DFT results

1. Zn4Mg3Te7 in R3m, rhombohedral: AM05 theoretical smallest valence-to-conduction band gap at the same k-point 1.327 eV
2. AlNaSe2 in C2, monoclinic: SCAN theoretical smallest valence-to-conduction band gap at the same k-point 3.327 eV
3. Lu2Ba2O5 in P4/mmm, tetragonal, (001)-plane biaxial strain: -1.5%: DSH+SOC theoretical smallest valence-to-conduction band gap at the same k-point 4.705 eV
4. PbCl4 in I-42m, tetragonal, at p = 1.5 GPa: sX-LDA theoretical smallest valence-to-conduction band gap at the same k-point 2.392 eV
5. Ca2AsPS6 in R3, rhombohedral: vdW-DF3-opt2 theoretical smallest valence-to-conduction band gap at the same k-point 2.211 eV
6. CuAu-type InCuTe2: HSE theoretical smallest valence-to-conduction band gap at the same k-point 0.827 eV [measured: InCuTe2 (I-42d): band gap = 0.96 eV]
7. Ag2MgSiSe4 in I-42m, tetragonal, +3% strain along the [001] axis, no transverse cell relaxation: N12-SX theoretical smallest valence-to-conduction band gap at the same k-point 1.836 eV, E(ε) − E(0) 4.432 meV atom⁻¹, uniaxial stress (tension positive) 2.008 GPa
8. Cd2Be2SeTe3 in P3m1: r²SCAN theoretical smallest valence-to-conduction band gap at the same k-point 1.206 eV
9. Si3Ge2Sn in I-4m2, +2.4% uniaxial strain along [001], other dimensions held: B3LYP theoretical smallest valence-to-conduction band gap at the same k-point 1.372 eV
10. CuAu-ordered CuAlSe2 in P-4m2: N12-SX theoretical smallest valence-to-conduction band gap at the same k-point 1.998 eV [measured: CuAlSe2 (chalcopyrite, I-42d): band gap = 2.7 eV (direct)]
11. BeMg2Zn2Te5 in R3m: HISS theoretical smallest valence-to-conduction band gap at the same k-point 2.983 eV, direction-averaged hole mass m_h (harmonic mean) 0.347 mₑ
12. ScRbS2 in P6_3/mmc, hexagonal: r²SCANh theoretical smallest valence-to-conduction band gap at the same k-point 3.654 eV
13. AlN in F-43m, cubic, -1% strain applied along the [111] axis: HSE theoretical smallest valence-to-conduction band gap at the same k-point 5.569 eV [measured: AlN (F-43m): smallest direct gap = 5.93 eV (film, spectroscopic ellipsometry)]
14. Na2LaBiTe4 in P2/m: HSE theoretical smallest valence-to-conduction band gap at the same k-point 2.034 eV
15. K2TeBr4 in I4/mmm, tetragonal, at the lattice parameters of K2TeI4: RS-DDH theoretical smallest valence-to-conduction band gap at the same k-point 4.253 eV
16. ZrBaN2 in I-42d, tetragonal: DFT-LDA theoretical smallest valence-to-conduction band gap at the same k-point 2.134 eV [measured: ZrBaN2 (P4/nmm): smallest direct gap = 1.99 eV (298 K, diffuse reflectance)]